When intermetallic YIrSn (Pnma, No. 62) is calculated with r2SCAN meta-GGA, the lattice parameter a is 6.996 Å, the cell parameter along the b axis is 4.551 Å and the c is 7.992 Å. Experimentally, it has a = 6.936, b = 4.516, c = 7.968 Å (Guinier powder X-ray diffraction, on the paper's own axes). We ran r2SCAN meta-GGA on Ag (Im-3m) and found that its lattice parameter a is 3.267 Å, its mass per unit volume is 10.27 g/cm³, its nearest-neighbor distance averaged over all atoms is 2.830 Å and its average distance from Ag to its 8 nearest neighbors is 2.830 Å. Experiment gives Ag (Fm-3m) a density of 10.5 g/cm³ (bulk). When Al5GaGeBN8 (Fmm2, No. 42) (far pair) is calculated with r2SCAN meta-GGA, the lattice parameter a is 12.13 Å, the cell parameter along the b axis is 12.53 Å, the c is 8.522 Å and the minimum distance between the two germanium atoms is 4.046 Å. We ran r2SCAN meta-GGA on lanthanum silver silicide (La2AgSi) (P21/m, No. 11) and found that its lattice parameter a is 6.290 Å, its cell parameter along the b axis is 4.484 Å and its c is 8.478 Å. We ran GGA-PBEsol on thallium cadmium antimonide (TlCdSb) (Pnma, No. 62) and found that its lattice parameter a is 8.074 Å, its cell parameter along the b axis is 4.927 Å and its c is 8.395 Å. In the lab, it shows a = 8.177, b = 4.885, c = 8.514 Å (diffraction, on the paper's own axes). We ran HSE06 hybrid DFT on Rb2Pt3S4 (Fmmm) and found that its lattice parameter a is 6.429 Å, its cell parameter along the b axis is 10.89 Å and its c is 13.34 Å. Experiment gives it a = 6.39, b = 10.84, c = 13.3 Å (diffraction, on the paper's own axes). We ran HSE06+D3 on Zr4S7Se (Cm) and found that its lattice parameter a is 12.14 Å, its cell parameter along the b axis is 7.348 Å, its c is 8.802 Å, its mass per unit volume is 3.910 g/cm³, its nearest-neighbor distance averaged over all atoms is 2.562 Å and its conventional unit cell angle β is 133.7 °. We ran r2SCAN meta-GGA on intermetallic TiNi9Zn2 (P4/mmm, No. 123) and found that its lattice parameter a is 3.553 Å and its c is 10.59 Å. We ran r2SCAN meta-GGA on a Li-on-Mg substitution (4-fold site) in ordered Mg2.5Zn0.5Ga (P63/mmc, No. 194) (1 in 30) and found that its lattice parameter a is 4.598 Å, its c is 17.64 Å, its ⟨dNN⟩ (dopant site, 4-fold coordination) is 2.736 Å and its relative change in volume per atom is -0.292 %. We ran r2SCAN meta-GGA on a Sc-on-Sn substitution in ilmenite-type zinc metastannate (25% Sc) and found that its lattice parameter a is 5.286 Å, its c is 14.02 Å, its ⟨dNN⟩ (dopant site, 6-fold coordination) is 2.118 Å and its relative change in volume per atom is -0.796 %. We ran r2SCAN meta-GGA on intermetallic La2PtPd (R-3m, No. 166) and found that its lattice parameter a is 4.254 Å, its c is 20.85 Å, its mass per unit volume is 8.834 g/cm³, its nearest-neighbor distance averaged over all atoms is 2.997 Å and its separation of the closest pair of atoms is 2.986 Å. We ran r2SCAN meta-GGA on cubic calcium metasilicate perovskite (Pm-3m, No. 221) and found that its lattice parameter a is 3.575 Å. When intermetallic Ni8InSn2 (Immm, No. 71) is calculated with r2SCAN meta-GGA, the lattice parameter a is 3.647 Å, the cell parameter along the b axis is 7.335 Å, the c is 11.02 Å, the mass per unit volume is 9.254 g/cm³, the nearest-neighbor distance averaged over all atoms is 2.531 Å and the separation of the closest pair of atoms is 2.525 Å. When a Ga-on-Al substitution (site 1 of 4) in ordered Sr0.75Ca0.25Al2 (P3m1, No. 156) (1 in 24) is calculated with r2SCAN meta-GGA, the lattice parameter a is 5.812 Å, the c is 9.440 Å, the ⟨dNN⟩ (dopant site, 6-fold coordination) is 2.959 Å and the relative change in volume per atom is -0.131 %. We ran r2SCAN meta-GGA on AuAg5Te8 (I-4) and found that its lattice parameter a is 9.470 Å and its c is 9.450 Å. We ran r2SCAN meta-GGA on Zr substituting for Hg in Cu2HgSnTe4 (I-42m) (1 in 4) and found that its lattice parameter a is 6.288 Å, its c is 12.38 Å, its ⟨dNN⟩ (dopant site, 4-fold coordination) is 2.773 Å and its relative change in volume per atom is 1.050 %. We ran r2SCAN meta-GGA on Cd5ZnS4Te2 (P3m1) and found that its lattice parameter a is 4.256 Å and its c is 20.98 Å. We ran r2SCAN meta-GGA on a Br-on-P substitution (6-fold site) in monoclinic tungsten diphosphide (1 in 24) and found that its lattice parameter a is 8.530 Å, its cell parameter along the b axis is 3.227 Å, its c is 7.461 Å, its ⟨dNN⟩ (dopant site, 6-fold coordination) is 2.667 Å and its relative change in volume per atom is 1.752 %. When ordered PbSe0.5Te0.5 (Pmmn, No. 59) is calculated with r2SCAN meta-GGA, the lattice parameter a is 4.482 Å, the cell parameter along the b axis is 6.394 Å and the c is 8.978 Å. We ran HSE06 hybrid DFT on YAG (Y3Al5O12) (Ia-3d) and found that its lattice parameter a is 11.99 Å. Experimentally, it has a = 12.002 Å (garnet). We ran r2SCAN meta-GGA on calcium titanium antimonide (CaTiSb2) (R3m, No. 160) and found that its lattice parameter a is 4.100 Å, its c is 22.02 Å, its mass per unit volume is 5.150 g/cm³, its nearest-neighbor distance averaged over all atoms is 2.903 Å and its separation of the closest pair of atoms is 2.803 Å. We ran HSE06 hybrid DFT on thallium copper bismuth chloride (TlCuBiCl6) (C2, No. 5) and found that its lattice parameter a is 7.086 Å, its cell parameter along the b axis is 11.51 Å, its c is 7.112 Å, its mass per unit volume is 3.964 g/cm³, its nearest-neighbor distance averaged over all atoms is 2.499 Å and its conventional unit cell angle β is 94.86 °. When intermetallic Fe6CoNi3 (P4mm, No. 99) is calculated with r2SCAN meta-GGA, the lattice parameter a is 2.502 Å and the c is 18.18 Å. We ran r2SCAN meta-GGA on intermetallic Ta2Ru (Fmmm, No. 69) and found that its lattice parameter a is 4.498 Å, its cell parameter along the b axis is 4.500 Å, its c is 9.763 Å, its mass per unit volume is 15.56 g/cm³, its nearest-neighbor distance averaged over all atoms is 2.755 Å and its average distance from Ta to its 14 nearest neighbors is 2.964 Å.